Simulation summary

r²SCAN predicts that Al2AsN (space group #8) has a calculated electronic band gap of 1.95 eV.
HSE06+D3(BJ) gives a two-dimensional crystal of AgSb2Te4 (space group #166) (1 ML) a calculated electronic band gap of 0.00 eV.
r²SCAN gives a (110)-oriented ScHfN2 surface (space group #123) (film thickness 4.5 Å) a calculated electronic band gap of 0.00 eV.
HSE06 predicts that a (100)-oriented NiAg2Zn5 surface (space group #139) (film thickness 4.0 Å) has a calculated electronic band gap of 0.00 eV.
HSE06 gives the (11-20) surface of Ta2VC2 (space group R-3m) (6.1 Å film) a calculated electronic band gap of 0.00 eV.
HSE06 gives a (101)-oriented CaY4Pt5 surface (space group #123) (film thickness 13.5 Å) a calculated electronic band gap of 0.00 eV.
N12-SX gives a (001)-oriented KCN surface (space group #59) (film thickness 21.1 Å) a calculated electronic band gap of 6.37 eV.
HSEsol gives a (11-20)-oriented Ca4MgTe5 surface (space group #166) (film thickness 4.4 Å) a calculated electronic band gap of 2.85 eV.
HSE06 gives a (110)-oriented VRh2Ga surface (space group #123) (film thickness 5.9 Å) a calculated electronic band gap of 0.00 eV.
LDA predicts that Pb5Sn3S8 (space group #25) has a calculated electronic band gap of 0.00 eV.
HSE06@PBE gives the (11-20) surface of InAlPSb (space group P3m1) (4.2 Å film) a calculated electronic band gap of 2.36 eV.
GW (G0W0 from PBEsol) gives a two-dimensional crystal of CaSn2S5 (space group #59) (3-layer) a calculated electronic band gap of 2.70 eV.
r²SCAN+D3(BJ)-ATM+SOC gives a (11-20)-oriented Ba2AuCuAs2 surface (space group #187) (film thickness 11.0 Å) a calculated electronic band gap of 0.25 eV.
PBEsol predicts that the (001) surface of YCu3P2 (space group C2/m) (6.3 Å film) has a calculated electronic band gap of 0.00 eV.
HSE06+D3 gives a two-dimensional crystal of InGeTe3 (space group #148) (2-layer) a calculated electronic band gap of 1.47 eV.
HISS gives a (001)-oriented Sc3Se2S surface (space group #71) (film thickness 5.7 Å) a calculated electronic band gap of 0.00 eV.
LDA predicts that Nb2WMo (space group P4/mmm) has a calculated electronic band gap of 0.00 eV.
HSE06 predicts that a (100)-oriented ordered InP0.25As0.75 surface (space group #31) (film thickness 6.4 Å) has a calculated electronic band gap of 1.08 eV.
MN12-SX predicts that ordered K0.75Na0.25NbO3 (space group #229) has a calculated electronic band gap of 3.18 eV.
LDA predicts that K3Na3Cd3SnPb2S12 (space group #5) has a calculated electronic band gap of 1.29 eV.
WC predicts that Ca3SnPb2Hg3O6Cl6 (space group #8) has a calculated electronic band gap of 2.16 eV.
r²SCAN+rVV10 gives a (001)-oriented YNi2Zn surface (space group #51) (film thickness 13.0 Å) a calculated electronic band gap of 0.00 eV.
r²SCAN predicts that Pb5HgSe6 (space group #12) has a calculated electronic band gap of 0.32 eV.
HSE06+D3 gives Hf3S4SeTe (space group #8) a calculated electronic band gap of 0.66 eV.
HSE06+D3 gives ordered Sn0.8Ge0.2SSe (space group #8) a calculated electronic band gap of 1.45 eV.
PBEsol gives a (10-10) film of Ag2CrO2 (about 10 Å thick, with Na for the outermost Ag) a calculated electronic band gap of 0.00 eV.
LDA predicts that Ba6MoWO12 (space group R-3) has a calculated electronic band gap of 2.50 eV.
HSE06+D3(BJ) predicts that HfNiBi (space group Pmma) has a calculated electronic band gap of 0.00 eV.
HSE06 gives the (100) surface of BaLaBi (space group I4/mmm) (7.4 Å film) a calculated electronic band gap of 0.00 eV.
HSE12s gives a (0001)-oriented BaPb3 surface (space group #166) (film thickness 5.7 Å) a calculated electronic band gap of 0.00 eV. Measurements on bulk BaPb3 (R-3m) find a band gap of 0 eV (a metal, no gap).
HSE06 gives a (110)-oriented Zr2Ag3 surface (space group #139) (film thickness 7.1 Å) a calculated electronic band gap of 0.00 eV.
HISS gives Ca2V2O7 (space group #12) a calculated electronic band gap of 5.62 eV. Experiment gives Ca2V2O7 (P-1) a band gap of 2.67 eV (powder, UV-visible absorption edge).